B1 YS: theory against experiment

Bulk modulus
- calculated, PET-MAD, Reuss's bound at 300 K, on a structure that the potential relaxed and DFT didn't: 88.7 GPa
- calculated, r²SCAN+D3: 104 GPa
- calculated, PET-OMat, Reuss's bound at 300 K, on a structure that the potential relaxed and DFT didn't: 85.2 GPa
- calculated, vdW-DF3-opt2: 103 GPa
- calculated, vdW-DF3-opt1: 103.2 GPa
- calculated, RPBE: 87.5 GPa
- calculated, PET-MAD-S 1.6 (machine-learned potential): 93.3 GPa
- calculated, PBE: 94.6 GPa
- calculated, LDA: 111.3 GPa
- calculated, HSE06: 101 GPa
- calculated, PBEsol: 104.2 GPa
- calculated, MS2: 101 GPa
- calculated, rev-vdW-DF2: 99.9 GPa
- calculated, r²SCAN+D4: 103 GPa
- expt.: 93 GPa (powder, high-pressure energy-dispersive XRD)

Shear modulus
- calculated, LDA: 51.45 GPa
- calculated, r²SCAN0: 44.3 GPa
- calculated, PBEsol: 47.59 GPa
- calculated, revPBE: 41.3 GPa
- calculated, HSE06: 44.13 GPa
- calculated, revPBE+D3: 48.3 GPa
- calculated, PET-OMAD-S (machine-learned potential): 40.73 GPa
- calculated, PBE+D3: 47.2 GPa
- calculated, vdW-DF3-opt1: 46.63 GPa
- calculated, PBE: 43.61 GPa
- calculated, PBE0: 41.9 GPa
- calculated, BLYP: 38.5 GPa
- calculated, r²SCAN+D4: 49.5 GPa
- calculated, r2SCAN: 48.3 GPa
- expt.: 48.9 GPa (from the elastic constants, on a single crystal)
- expt.: 48.88 GPa (single crystal, isotropic average of ultrasonic single-crystal elastic constants)

C44
- calculated, BLYP: 21.5 GPa
- calculated, PBE0: 20.6 GPa
- calculated, r²SCAN0: 22.6 GPa
- calculated, HSE06: 22 GPa
- calculated, LDA: 25.19 GPa
- calculated, r²SCANh: 25.2 GPa
- calculated, PBEsol: 23.79 GPa
- calculated, PBE: 22.7 GPa
- calculated, PBE+D3: 22.8 GPa
- calculated, vdW-DF2: 19.6 GPa
- calculated, MS2: 24.1 GPa
- calculated, PW91: 22.59 GPa
- calculated, MACE-MPA-0 (machine-learned potential): 29.07 GPa
- calculated, r2SCAN: 26.4 GPa
- expt.: 30 GPa